First-principles data

1. tetragonal Ca1 In2 Te1 [I4/mmm], wavelength: 633, thickness: 10: PBEsol, for the best-conducting or the mean polarisation energy of the lowest-lying plasmon mode for the most conducting or the mean polarization 12.30 eV
2. tetragonal Ba5 Ge3 [I4/mcm]: r2SCAN signed spin polarisation of the current (majority +, minority −) 0.0 %, minimum plasma energy ħω_p over all directions 0.85 eV, largest principal plasma frequency 1.50 eV, resistivity scaling figure of merit ρ0 × λ 92.6 10⁻¹⁶ Ω m², ρλ figure of merit along the optimum axis 74.0 10⁻¹⁶ Ω m², worst-axis ρλ product 186.6 10⁻¹⁶ Ω m²
3. orthorhombic Cu1 Ho1 S2 [Pnma]: r2SCAN mean atomic volume 20.4 Å^3/atom [measured: volume 20.76 Å³/atom (diffraction)]
4. trigonal Cs8 F21 Hf4 Sb1 [P3m1]: r2SCAN mean atomic volume 22.3 Å^3/atom
5. tetragonal barium trisulfide [P-42_1m], wavelength: 1550: crystal optics for second-harmonic generation (r2SCAN's bands, shifted to HSE06's gap) birefringent walk-off at the best phase-matching orientation for a 1550 nm pump 3.7 deg, optical anisotropy Δn (1550 nm) 0.140, shortest phase-matching SHG output wavelength 523 nm
6. monoclinic Ge1 Na2 O4 Zn1 [Pc]: r2SCAN hole effective mass in the heaviest direction 22.43 m_0, splitting between the top two valence bands at the VBM 0.20 eV, minimum interband spacing to the next-higher band over near-edge electron states 3.26 eV, closest approach in energy of the top valence band to the next lower band around the VBM 0.00 eV
7. monoclinic ordered BiI0.5Br0.5 [C2/m]: r2SCAN+D4 formation enthalpy -0.43 eV atom⁻¹
8. B2 YZn: PBE magnetization M 0.00 μB/atom